{"compound": "rocksalt CNb", "method": "PBE", "remark": "the same as without the splitting, since it is a metal in PBE", "highest Γ-point phonon frequency including LO-TO splitting [cm-1]": 517}
{"compound": "CaO5Te2", "space_group": "P2_1/c, No. 14", "method": "revPBE+D3", "cell length a [angstrom]": 9.390, "unit cell dimension b [angstrom]": 5.657, "unit-cell edge length c [angstrom]": 11.122, "beta [°]": 115.64}
{"compound": "CsGdCdSe3", "space_group": "Cmcm", "method": "LDA", "theoretical band gap Eg [eV]": 1.43, "measured": "band gap 2.54 eV (single crystal, (001) face)"}
{"compound": "scheelite-type PbWO4", "space_group": "I41/a", "method": "LAK", "average volume per atom [Å^3/atom]": 15.6, "measured": "volume 14.87 Å³/atom (1 K, diffraction)"}
{"compound": "Cl4Cs2Hg", "space_group": "Pnma, No. 62", "method": "optB86b-vdW", "modulus of elasticity in shear (isotropic) [GPa]": 3.77, "E (polycrystalline average) [GPa]": 10.3, "ν_iso": 0.368, "c11 [GPa]": 34.8, "c12 [GPa]": 8.8, "c13 [GPa]": 7.6}
{"compound": "trigonal Cl9Cs3Sb2", "space_group": "P321, No. 150", "method": "AM05", "theoretical band gap Eg [eV]": 2.40, "measured": "optical gap 2.86 eV (single crystal, 295 K, UV-vis absorption edge)"}
{"compound": "rocksalt NSc", "space_group": "Fm-3m, No. 225", "method": "PBE", "cell length a [angstrom]": 4.511, "measured": "a = 4.502 Å (rocksalt)"}
{"compound": "HKO", "space_group": "P2_1/c, No. 14", "method": "rev-vdW-DF2", "formation energy [eV/atom]": -1.42, "measured": "HKO (P21/m): formation enthalpy -102.76 kcal/mol, or -1.4854 eV/atom"}
{"compound": "bcc W", "method": "LAK", "modulus of elasticity in shear (isotropic) [GPa]": 161, "E (polycrystalline average) [GPa]": 411, "ν_iso": 0.277, "c11 [GPa]": 536, "c12 [GPa]": 192, "c13 [GPa]": 192, "measured": "shear modulus 160 GPa (bcc, polycrystal), Young's modulus 405 GPa (298 K, fibre), Poisson's ratio 0.28 (polycrystal, 295 K), C11 521 GPa (single crystal), C12 205.8 GPa (single crystal, 293 K, ultrasonic)"}
{"compound": "Hg7InS6Cl5", "space_group": "P-1", "method": "PBE", "formation energy [eV/atom]": -0.47}
{"compound": "C15 Co2Zr", "method": "r²SCAN", "spin magnetic moment of Zr [μB]": 0.35, "spin magnetic moment of Co [μB]": 1.39}
{"compound": "Al2Co3O12Si3", "space_group": "Ia-3d, No. 230", "method": "revPBE+D3", "remark": "D3 may have made this false", "cell length a [angstrom]": 11.472, "measured": "a = 11.46 Å (diffraction)"}
{"compound": "szomolnokite (FeSO4·H2O)", "method": "BEEF-vdW", "spin magnetic moment of Fe [μB]": 3.40}
{"compound": "B6Si", "space_group": "Pm-3m, No. 221", "method": "rVV10", "formation energy [eV/atom]": 0.43, "measured": "B6Si (phase not stated): formation enthalpy -117 kJ/mol"}
{"compound": "ClLiO4", "space_group": "Pnma, No. 62", "method": "AM05", "theoretical direct gap Eg^dir [eV]": 6.02}
{"compound": "CsCl-type RuZr", "method": "PBE", "net magnetic moment μ [μ_B/atom]": 0.00}